First-principles data

bismuth scandium gallium nitride (BiSc₂GaN₄) (space group C2/m, No. 12); PET-OMAD-S (machine-learned potential); mean atomic volume: 12 Å³/atom
ScSnSbTe₄, isolated sheet; PBEsol (remark: doubtful); E_vac − E_CBM: 3.8 eV
Na4FeO3 (space group Cc); PBE+U; formation energy from the elements: -1.6 eV atom⁻¹ [expt.: formation enthalpy -1206 kJ/mol (298 K, acid solution calorimetry)]
ordered AgSe₀.₅Te₀.₅ (space group R-3m, No. 166); PBE; mean atomic volume: 23 Å³/atom
Ge₃Hf₃N₈ (space group P-6, No. 174), biaxial ε_∥ = -1%, (0001) plane; r²SCAN; mean atomic volume: 14 Å³/atom
vanadium tungsten chromium nitride (V₂WCrN₂) (space group P4mm, No. 99); PBE; ρ: 9.627 g cm⁻³; average nearest-neighbor distance: 2.024 Å; cell length a: 2.907 Å; c: 7.463 Å; average distance from the V site to its 5 nearest neighbors: 2.079 Å
rocksalt ZrC (space group Fm-3m, No. 225); LDA; mean density of states in a window of roughly ±0.2 eV centred on E_F: 0.150 states/eV per atom
TaWSSe₃ (space group P3m1, No. 156), biaxially strained by +1.5% in the (0001) plane, cell otherwise fixed; optB88-vdW; mean density of states in a window of roughly ±0.2 eV centred on E_F: 0.439 states/eV per atom; ΔE vs. the undeformed cell: 6.662 meV atom⁻¹; direction-averaged in-plane stress σ_ip (positive for tension): 3.237 GPa
zinc scandium aluminum oxide (ZnScAlO₄) (space group R3m, No. 160), under 4 GPa; LDA; theoretical energy band gap: 3.3 eV
Mg₃CdSnSiO₈ (space group R3m, No. 160); PBEsol; mean atomic volume: 11 Å³/atom
ordered Mg₀.₇₅Hg₀.₂₅F₂ (space group C2/m, No. 12); PBEsol; ρ: 4.802 g cm⁻³; average nearest-neighbor distance: 2.013 Å; cell length a: 9.358 Å; length of lattice vector b: 6.455 Å; c: 4.872 Å; β angle of the conventional unit cell: 90.77 degrees
MoReTe4 (space group P-6m2), at 2 GPa; r2SCAN+rVV10; net magnetic moment μ: 0.2 μB/atom
manganese titanium tin oxide (MnTi₂SnO₆) (space group R3, No. 146), biaxial ε_∥ = +2%, (0001) plane; PBE; largest local spin magnetic moment μ_spin: 4.408 Bohr magnetons
ordered FeGe₁.₅Si₀.₅ (space group Fmm2, No. 42); PBE (remark: doubtful: it includes the strain energy of another functional's geometry); formation energy from the elements: 0.0 eV atom⁻¹
SnS2 (space group Fd-3m); PBE+D3(BJ); cell length a: 10.35 Å; ρ: 4.381 g cm⁻³; average nearest-neighbor distance: 2.580 Å; closest interatomic contact involving tin: 2.580 Å [expt.: SnS2 (berndtite (beta), P-3m1): density 4.46 g/cm³]
lanthanum telluride (LaTe₂) (space group P4/nmm, No. 129); PBE+D3(BJ); mean density of states in a window of roughly ±0.4 eV centred on E_F: 0.207 states/eV per atom
Mn2RhCoGe2 (space group P-6m2); optB88-vdW; net magnetic moment μ: 1.0 μB/atom
AgCu2Ge (space group F-43m), at 6 GPa; PBEsol; mean density of states in a window of roughly ±0.2 eV centred on E_F: 0.220 states/eV per atom; average band velocity magnitude at E_F: 10.47 10⁵ m/s
TiFeCoNi (space group Pmm2); r²SCAN (remark: doubtful); mean density of states in a window of roughly ±0.2 eV centred on E_F: 0.797 states/eV per atom; average band velocity magnitude at E_F: 2.714 10⁵ m/s; spin polarization P close to the Fermi level: -63.96 %; largest local spin magnetic moment μ_spin: 2.830 Bohr magnetons
Au₃Br₂I (space group I4/mmm, No. 139); PBEsol; formation energy from the elements: 0.1 eV atom⁻¹
In (space group Fm-3m); PBEsol; mean density of states in a window of roughly ±0.2 eV centred on E_F: 0.452 states/eV per atom; average band velocity magnitude at E_F: 14.58 10⁵ m/s
beta-CsCl, under 6 GPa; r²SCAN; mean atomic volume: 34 Å³/atom [expt.: CsCl (Fm-3m) at ambient pressure: volume 43.24 Å³/atom (diffraction)]
Sb₂O₂ClBr, isolated sheet, uniaxial ΔL/L_0 = +2.4% along the in-plane direction orthogonal to a shortest lattice vector; LDA; theoretical lowest direct bandgap: 1.684 eV
hafnium nitride (Hf₃N₄) (space group I-43d, No. 220), biaxial ε_∥ = +2.4%, (001) plane; HSE06@PBE; theoretical energy band gap: 3.0 eV [expt.: unstrained Hf3N4 (cubic (c-Hf3N4), I-43d): band gap 1.8 eV]